Simulation summary

Within r²SCAN+rVV10, BiClTe (P-3m1, #164) is found to have a calculated minimum direct band gap of 1.33 eV. Experimentally, BiClTe (polar hexagonal layered, P63mc) has a band gap of 0.7 eV (optical spectroscopy).
KS2Sb (C2/c, #15) was studied in DFT-PBE, where its calculated minimum direct band gap equals 1.74 eV. Experiment gives it a band gap of 1.67 eV (polycrystal, 300 K, database entry flagged as not calculated).
Within HSEsol, Cs2F6Ti (P-3m1, #164) is found to have a calculated minimum direct band gap of 7.38 eV, a ρ_calc of 4.35 g/cm^3 and an E_hull (compound itself excluded from the hull) of -46 meV atom⁻¹. Experimentally, it has a density of 4.1 g/cm³.
Within DFT-HSE06, AsGe (C2/m, #12) is found to have a calculated minimum direct band gap of 1.26 eV. Measurements on it find a band gap of 0.8 eV (monoclinic layered, single crystal, 77 K, scanning tunnelling spectroscopy).
Within DFT-r2SCAN, CuMnF6 (P-1) is found to have a calculated minimum direct band gap of 0.48 eV.
Within r²SCAN+D4, Bi2O3 (R-3c) is found to have a calculated minimum direct band gap of 3.07 eV. Experiment gives Bi2O3 (β, tetragonal, P-421c) a band gap of 2.58 eV.
Within DFT-r2SCAN, Cl2IRb (R-3m, #166) is found to have a calculated minimum direct band gap of 2.69 eV.
cubic spinel Co2MnO4 was studied in DFT-r2SCAN, where its calculated minimum direct band gap equals 1.40 eV.